Calculated properties

At the r2SCAN+rVV10 level, SnTe (R-3m, No. 166) (under biaxial strain of -0.75% in the (0001) plane) shows a V/N of 33 Å^3/atom. As measured, unstrained SnTe (Fm-3m) has a volume of 31.55 Å³/atom (diffraction).